Q: What does PBE give for ScZr3 (I4/mmm)?
A: The formation enthalpy is 0.03 eV per atom.

Task: estimate the HSE06 result for MgHgGeS4 (I-4).
Answer: calculated E_gap 2.67 eV

Task: estimate the r²SCAN result for La3V2N6 (I4/mmm).
Answer: cell volume per atom 13.8 Å³/atom
As measured, La3V2N6 (I4/mmm) has a volume of 14.01 Å³/atom (diffraction).

Task: estimate the r²SCAN result for Lu2Ni2O7 (Fd-3m).
Answer: crystallographic density D_x 8.46 g/cm³, decomposition energy (negative if stable) -17 meV/atom and atomization energy per atom 5.73 eV per atom

Task: estimate the r²SCAN+D4 result for gamma-CuI (F-43m).
Answer: cell volume per atom 26.9 Å³/atom
Experimentally, CuI (F-43m) has a volume of 29.08 Å³/atom (diffraction).

Task: estimate the rev-vdW-DF2 result for ScTe3 (P21/m).
Answer: cell volume per atom 29.3 Å³/atom

Q: What does VASP (PBEsol with hybrid band edges) give for SnO with Li impurities at 10^17.5 cm⁻³, grown at 400 °C under conditions corresponding to 1 on a scale from anion-poor (0) to anion-rich (1) (remark: an upper limit)?
A: The log₁₀ of the charge carried by compensating defects in e per cm³ is 12.

Q: What does optB86b-vdW give for TlSbF8 (P-1)?
A: The cell volume per atom is 14.3 Å³/atom.

Q: What does r²SCAN+rVV10 give for Pb2CdCl2F4 (I4/mmm)?
A: The magnetic moment is 0.00 μB per atom.

Task: estimate the r²SCAN+rVV10 result for Hf2Pb (P4/nmm).
Answer: maximum local moment m_max 0.13 μ_B, net magnetization 0.06 T, spin polarization ratio at the Fermi energy (absolute value) 5 % and E(lowest non-FM order) − E(FM) 3 meV per magnetic atom

Task: estimate the r²SCAN+rVV10 result for Sc4O4SeS (P63/mmc).
Answer: formation enthalpy -3.33 eV per atom

Q: What does VASP (PBEsol) give for SnSe, doped with 10^15 cm⁻³ Ag, grown at 300 °C with anion share 1?
A: The log₁₀(p/cm⁻³) is 19.51, the E_A − E_V is 0.00487 eV and the supersaturation Δμ is -0.478 eV.

Task: estimate the r²SCAN result for ScCu2Si2 (I4/mmm).
Answer: magnetic moment 0.00 μB per atom

Task: estimate the VASP (vdW-DF2) result for CH2Br2 as modeled.
Answer: lattice energy E_latt 57.7 kJ/mol

Task: estimate the r²SCAN result for Ti10Al3Ge3 (P-62m).
Answer: crystallographic density D_x 4.90 g/cm³, decomposition energy (negative if stable) 33 meV/atom, atomization energy per atom 4.86 eV per atom and DOS at the Fermi level 0.40 per eV per atom

Task: estimate the r²SCAN result for SrRu2Si2 (I4/mmm).
Answer: crystallographic density D_x 6.26 g/cm³, atomization energy per atom 5.48 eV per atom and DOS at the Fermi level 0.36 per eV per atom